Computed values

KEuPd5Zn5 (Cmm2) | PET-OMat-S (machine-learned potential) | formation energy -0.47 eV per atom
YLuAl2O6 (P-3m1) | DFT (r2SCAN) | formation energy -3.58 eV per atom
MgNb2O6 (Pbcn) | SevenNet-0+D3(BJ) (machine-learned potential) | formation energy -2.70 eV per atom; vs lab value: formation enthalpy -2576 kJ/mol (powder, DSC heat of reaction of MgO with Nb2O5)
PbSi3C2Ge2 (P3m1) | DFT (PBE) | formation energy 0.18 eV per atom
Pb2SbVO6 (Pmm2) | revPBE (remark: doubtful: it includes the strain energy of another functional's geometry) | formation energy -1.30 eV per atom
ordered Ga0.5Al0.5P (R3m) | PET-OMat-S (machine-learned potential) | formation energy -0.52 eV per atom
YCu2Ge2 (I4/mmm) | DFT (LDA) | formation energy -0.58 eV per atom
YTaO4 (Pmn21) | DFT (LDA) (remark: doubtful: it includes the strain energy of another functional's geometry) | formation energy -3.41 eV per atom; vs lab value: YTaO4 (M' monoclinic, P2/c): formation enthalpy -2067 kJ/mol (powder, 298 K, oxide melt solution calorimetry with literature oxide enthalpies)
RbFeP3O9 (R3) | PBE+U | formation energy -2.58 eV per atom
InBSb2 (P3m1) | DFT (r2SCAN) | formation energy 0.37 eV per atom
Al4Se3S (P3m1) | PET-MAD-S 1.6+D3(BJ) (machine-learned potential) | formation energy -0.86 eV per atom
Eu12Co6In (Im-3) | PBE+U | formation energy 0.10 eV per atom